PET-OMat-S (machine-learned potential) run on AlAu2Cu (#65) finished: atomic volume = 15.6 A^3/atom
HSE06 run on paramontroseite O2V (#62), -1% (001) biaxial strain finished: atomic volume = 10.6 A^3/atom [observed: unstrained O2V (Pnma): volume = 11.21 Å³/atom (diffraction)]
HSE06 run on Au4In7Sn (#215) finished: atomic volume = 23.9 A^3/atom
SG4 run on CaMg2CdO4 (Cmmm) finished: atomic volume = 11.6 A^3/atom
LDA run on Au3Nb (#129) finished: atomic volume = 16.9 A^3/atom
PBEsol run on F6WZn (#149) finished: atomic volume = 12.5 A^3/atom
PBEsol run on Mg3S3SeZn (#160) finished: atomic volume = 22.5 A^3/atom
r2SCAN run on Au2BaY (#123) finished: atomic volume = 27.0 A^3/atom
PBEsol run on In3AlAs3Sb (R3m) finished: atomic volume = 28.3 A^3/atom
PET-OMat-S (machine-learned potential) run on MgHf2Pd3 (P4/mmm) finished: atomic volume = 18.0 A^3/atom
LDA run on AuC4CuRb2 (#47) (remark: doubtful: it relaxed to a cell whose proportions differ from the given one's by over 8%) finished: atomic volume = 23.4 A^3/atom
PBEsol run on AsB3PSb (#8), +0.8% [100] uniaxial strain finished: atomic volume = 14.2 A^3/atom
HSE06 run on Nb2RuCu (P4/mmm) finished: atomic volume = 15.0 A^3/atom
r2SCAN run on MnReIr10 (C2/m) finished: atomic volume = 14.1 A^3/atom
PBEsol run on HfO3Sr (#63), +1.5% (001) biaxial strain finished: atomic volume = 13.6 A^3/atom
LDA+SOC run on LiSScTe (#156) finished: atomic volume = 22.4 A^3/atom